K2BaSnTe4 in I-42m by r²SCAN -> formation energy -1.16 eV per atom
CsAgCl2 in P4/nmm by r²SCAN -> ρ 4.09 g cm⁻³, energy above the convex hull of competing phases -7 meV per atom, energy of cohesion 3.01 eV per atom
Ti5Ga3H in P63/mcm by a learned potential, Reuss's bound at 300 K, on a structure that the potential relaxed and DFT didn't -> Reuss bulk modulus at 300 K from a machine-learning interatomic potential 120.6 GPa
Sn2SbTe2 in I4/m by r²SCAN, for the best-conducting or the mean polarisation (remark: above a zero of ε1 at 0.12 eV that is too damped to count) -> first plasmon energy Ep (best-conducting or mean polarisation) 15.03 eV
LaBi2O4I in P4/mmm by HSE06 -> theoretical band-gap energy 2.00 eV
Sr2AcCu3O6 in C2/m by r²SCAN+rVV10 -> magnetic moment 0.00 Bohr magnetons per atom
KLa2BiO6 in P-3m1 by r²SCAN -> ρ 6.50 g cm⁻³, energy above the convex hull of competing phases 161 meV per atom, energy of cohesion 5.17 eV per atom
NiAs-type cobalt monoantimonide in P63/mmc by r²SCAN, from the Fermi surface -> ⟨ωp⟩ 5.51 eV
GaAl3 in Pm-3m by PBEsol, quasi-harmonic to first order -> αL (directional mean, 300 K, PBEsol) 24.6 10⁻⁶/K, average Grüneisen parameter at 300 K (PBEsol) 2.20
PdAuAl4 in P4/mmm by r²SCAN -> width of the transparency window above the lowest plasmon 0.00 eV, width of the photon-energy range with indefinite permittivity 0.00 eV, C*ab 57, color coordinate L* 88, a* value 2, colour coordinate b* 57
La2CrO6 in C2/c by HSE06 -> theoretical band-gap energy 3.30 eV; vs experiment: band gap 2.39 eV (powder, diffuse reflectance absorption edge)
aragonite-type praseodymium borate by r²SCAN (remark: 4f moments left out) -> magnetic moment 0.00 Bohr magnetons per atom
LiCuZrI6 in P3 by r²SCAN+D4 -> magnetic moment 0.00 Bohr magnetons per atom
K4Ba5W7O28 in P-4 by r²SCAN (remark: without LO-TO splitting) -> highest phonon wavenumber at q = 0 (without LO–TO splitting) 942 cm-1
Li2B4O7 (dilithium tetraborate) in I41cd by HSE06 -> theoretical Eg (direct) 7.83 eV; vs experiment: optical gap 7.3 eV (absorption edge)
ThW2SiC in Cmcm by r²SCAN, from the optical spectrum -> ωp,intra 3.23 eV